| Formula | Symmetry | System | Theory | Calculated energy gap [eV] | measured |
|---|---|---|---|---|---|
| V2MoSn | Ama2 | -1.5% biaxial strain in the (010) plane | r²SCAN | 0.00 | - |
| Bi3SbS3 | P21/m | - | revM06 | 2.36 | - |
| double perovskite strontium aluminum tantalate | Fm-3m | - | WC | 3.62 | - |
| intermetallic NbW<sub>2</sub>Al<sub>5</sub> | P4/mmm | - | r²SCAN | 0.00 | - |
| AsIrLaPRu | C222 | - | HSE06 | 0.00 | - |
| Ga4TaNb3O16 | C2 | -3.6% uniaxial strain along [001] | HSE06 | 4.86 | - |
| AsSc<sub>4</sub>Te<sub>4</sub> | C2/m | - | MS1 | 0.00 | - |
| rubidium scandium telluride (RbScTe<sub>2</sub>) | P6<sub>3</sub>/mmc | - | PBEsol | 0.73 | - |
| cobalt titanium sulfide (CoTi<sub>2</sub>S<sub>4</sub>) | C2/m | external pressure of 6 GPa | HSE06 | 0.00 | - |
| CoNi4 | I4/m | +4.5% shear strain between [110] and [001] | HISS | 0.00 | - |
| intermetallic Fe<sub>3</sub>Ni<sub>2</sub> | P4/mmm | uniaxial strain ∥ [100]: +0.8% | HSE06 | 0.00 | - |
| intermetallic W<sub>4</sub>Ag | I4/m | - | LDA | 0.00 | - |
| Hf4TiSSe9 | Cm | - | HSE06+D3 | 0.86 | - |
| lead titanium tin oxide (PbTi<sub>2</sub>SnO<sub>6</sub>) | Amm2 | - | HSE06 | 2.60 | - |
| InSbSeTe2 | C2 | on the lattice of BiSbSeTe2 | PBEsol | 0.00 | - |
| CrB-type molybdenum monoboride | - | +1% equibiaxial strain in (100) | TASK | 0.00 | unstrained MoB (β, Cmcm): band gap = 0 eV (metallic, no gap) |
| strontium platinum germanide (Sr<sub>2</sub>PtGe) | R3m | - | r²SCAN | 0.00 | - |
| magnesium aluminum oxide (Mg<sub>3</sub>Al<sub>2</sub>O<sub>6</sub>) | R3m | - | evGW@r²SCAN | 6.82 | - |
| Li3CrO8 | I-42m | - | RS-DDH | 4.29 | - |
| Br<sub>6</sub>C<sub>18</sub> | Fdd2 | external pressure of 3 GPa | vdW-DF2 | 1.35 | - |
| MgZrPd2 | Fm-3m | - | HSE06 | 0.00 | - |
| intermetallic IrCo<sub>2</sub>AgAl<sub>4</sub> | C2/m | chemically ordered, C2/m | BEEF-vdW | 0.00 | - |
| CuGaOS | P2<sub>1</sub>/c | - | HLE16 | 1.33 | - |
| W3Pt2 | P63/mmc | - | vdW-DF-C09 | 0.00 | - |
| tin mercury sulfide (SnHgS<sub>2</sub>) | P3m1 | - | PBEsol | 0.21 | - |
| cesium rhodium fluoride (Cs<sub>3</sub>RhF<sub>6</sub>) | C2/m | uniaxial strain ∥ [010]: -1% | PBEsol | 2.03 | - |
| BrCa<sub>2</sub>IO<sub>4</sub>Y<sub>2</sub> | P4mm | - | AM05 | 2.92 | - |
| NbW2S3Te2Se | Cm | - | rVV10 | 0.00 | - |
| Sc<sub>4</sub>SeTe<sub>3</sub> | Cmmm | uniaxial strain ∥ [100]: -1.2% | TASK | 0.00 | - |
| Pd3Ag2 | P4/mmm | - | HSEsol | 0.00 | - |
| C<sub>4</sub>H<sub>5</sub>N<sub>3</sub>Se | P-1 | external pressure of 3 GPa | r²SCAN+D3(BJ) | 3.28 | - |
| Ga | R-3m | -2.25% biaxial strain in the (0001) plane, other dimensions held | BEEF-vdW | 0.00 | unstrained Ga (Cmce): band gap = 0 eV (a metal, no gap) |